| formula | symmetry | case | method | remark | result | experiment |
|---|---|---|---|---|---|---|
| SiO2 | P6222 | - | SevenNet-l3i5 (machine-learned potential) | - | ΔE relative to P43212 1.36 meV/atom | - |
| monoclinic Ta3VO10 | Pm, no. 6 | ε_biax = -0.75% in the (100) plane | PET-MAD-S 1.6 (machine-learned potential) | - | lowest Γ-point phonon frequency excluding acoustic modes (imaginary reported as negative) -122.1 1/cm | - |
| L12 Pt3Mn | Pm-3m | spins alternating (001) planes | DFT-PBE | - | cell length a 3.928 angstrom; density ρ 17.54 g/cm3; average nearest-neighbour interatomic distance 2.774 angstrom | Pt3Mn (Pm-3m): a = 3.897 Å (diffraction) |
| NaLaZr2O6 | P4/mmm | - | DFT-PBEsol | without LO-TO splitting | highest Γ-point phonon frequency 763 1/cm | - |
| orthorhombic ordered FeGe1.5Si0.5 | Fmm2, no. 42 | applied [001]–[010] shear of +4.5% | DFT-PBEsol | - | average nearest-neighbour interatomic distance 2.455 angstrom; shortest Ge–neighbor distance in the first coordination shell 2.459 angstrom; longest Ge–neighbour distance in the first coordination sphere 3.176 angstrom | - |
| orthorhombic VOF3 | Pnc2, no. 30 | ε_biax = +1.5% in the (100) plane | PBE+D3(BJ) | - | cell length a 4.868 angstrom; lattice constant b 4.998 angstrom; lattice parameter c 11.67 angstrom; density ρ 2.900 g/cm3; average nearest-neighbour interatomic distance 1.777 angstrom; shortest F–neighbor distance in the first coordination shell 1.722 angstrom | unstrained VOF3 (phase not stated): density 2.459 g/cm³ (293 K, pycnometry) |
| trigonal ordered Ge0.375Si0.625 | P3m1, no. 156 | ε_biax = -1% in the (0001) plane | Tersoff (force field) | - | lowest Γ-point phonon frequency excluding acoustic modes (imaginary reported as negative) 81.89 1/cm | - |
| hexagonal Hf3GeSn2 | P-6m2, no. 187 | - | DFT-PBE | - | density ρ 9.979 g/cm3; average nearest-neighbour interatomic distance 2.847 angstrom; cell length a 3.952 angstrom; mean Hf-site bond distance (CN = 4) 2.852 angstrom | - |
| hexagonal RbFeCl3 | P6_3/mmc, no. 194 | +2% biaxial strain in (0001), no Poisson relaxation | DFT (r2SCAN) | - | largest local spin magnetic moment μ_spin 3.549 μB; E_strained − E_unstrained 2.687 meV/atom; mean in-plane stress (negative in compression) 0.799 GPa | unstrained RbFeCl3 (P63/mmc): ordered moment 2 μB (for Fe, 1.6 K, neutron powder diffraction) |
| rhombohedral Pb2Si3C3Sn2 | R3m, no. 160 | - | DFT-PBE | - | ΔEf 0.42 eV per atom | - |
| Bi2Te3 | - | two-dimensional structure | hybrid DFT (HSE06) | - | computed smallest direct gap 1.713 eV | - |
| orthorhombic ZnSiN2 | Pna21 | - | r2SCAN+rVV10 | - | computed smallest direct gap 4.154 eV | - |